First-principles data

RbKNa2S2 [P4mm] by r²SCAN → volume per atom 26.9 Å³ per atom
Al2BNP2 [Cm, no. 8] by MACE-MPA-0 (machine-learned potential) → volume per atom 14.1 Å³ per atom
AlB3P2Sb2 [Cmm2, no. 35], at p = 6 GPa by PBEsol → volume per atom 15.9 Å³ per atom
Ca2HgP2 [I4/mmm, no. 139] by PBEsol → volume per atom 26.5 Å³ per atom
Ta3Tl [P4/mmm], at 4.5 GPa by PBEsol → volume per atom 18.1 Å³ per atom
KMgTlF4 [I4mm, no. 107] by r²SCAN → volume per atom 15.5 Å³ per atom
C2H2O4 [P21/c, no. 14] by PBEsol+D3 → volume per atom 8.5 Å³ per atom [expt.: volume = 9.77 Å³/atom (264 K, diffraction)]
Pd3NiSi2 [P-4m2, no. 115] by PBEsol → volume per atom 14.4 Å³ per atom
Ca2Rh3Ni [R-3m, no. 166] by r2SCAN+rVV10 → volume per atom 16.7 Å³ per atom
TiCrRu4Ir2 [Cmmm, no. 65] by PBEsol → volume per atom 13.5 Å³ per atom
Sr2AgAl [P4/mmm, no. 123] by SG4 → volume per atom 29.2 Å³ per atom
Nb2PbC [P63/mmc, no. 194] by vdW-DF2 → volume per atom 18.3 Å³ per atom
Sc2S [P-3m1], +1.2% uniaxial strain along [1-100] by PET-MAD-S 1.6 (machine-learned potential) → volume per atom 20.8 Å³ per atom
BiCuO2 [P63/mmc, no. 194] by HSE06 → volume per atom 17.2 Å³ per atom
CsMg2Cl5 [C2] by HSE06 → volume per atom 34.6 Å³ per atom
Cd4SSe3 [R3m, no. 160] by Stillinger-Weber (force field) → volume per atom 26.9 Å³ per atom
Y4O4I3Br [Cm, no. 8] by rVV10 → volume per atom 25.4 Å³ per atom
Cs2K2ZnBi2 [R-3m, no. 166] by PBEsol → volume per atom 47.7 Å³ per atom
Sr2ThAg2S5 [C2/m, no. 12] by r²SCAN → volume per atom 24.4 Å³ per atom
Sr2IrAgC [P4/mmm] by LDA → volume per atom 21.5 Å³ per atom
WTiSi [Pmmn, no. 59] by PBEsol → volume per atom 15.2 Å³ per atom
Ga2Te5 [I4/m], -2.4% uniaxial strain along [001] by r²SCAN → volume per atom 32.5 Å³ per atom
BaSr2CaPd [P4/mmm, no. 123] by r²SCAN → volume per atom 43.9 Å³ per atom
Pt3Au6ZnHg2 [Cmm2, no. 35] by PBEsol → volume per atom 16.7 Å³ per atom
Sr2CuO4 [I4/mmm], at 8 GPa by HSE06 → volume per atom 12.2 Å³ per atom
Cd2Zn3S3Te2 [R3m, no. 160] by PBEsol → volume per atom 24.7 Å³ per atom
Au5Sn [R32], +1.5% uniaxial strain along [0001] by CHGNet 0.3.0 (machine-learned potential) → volume per atom 19.1 Å³ per atom [expt.: unstrained Au5Sn (R32): volume = 17.88 Å³/atom (diffraction)]
Ti2Se3 [R-3c, no. 167], (0001)-plane biaxial strain: +1% by HSE06 → volume per atom 21.1 Å³ per atom
SrPdCu4 [P-6m2, no. 187] by optB86b-vdW → volume per atom 16.3 Å³ per atom
TaNi2In [Fm-3m, no. 225] by HSE06 → volume per atom 14.3 Å³ per atom
TiRu [Pnma, no. 62] by SOGGA11 → volume per atom 15.3 Å³ per atom [expt.: TiRu (Pm-3m): volume = 14.47 Å³/atom (diffraction)]
Hf3VPt4 [I4mm] by PET-OMAD-S (machine-learned potential) → volume per atom 17.0 Å³ per atom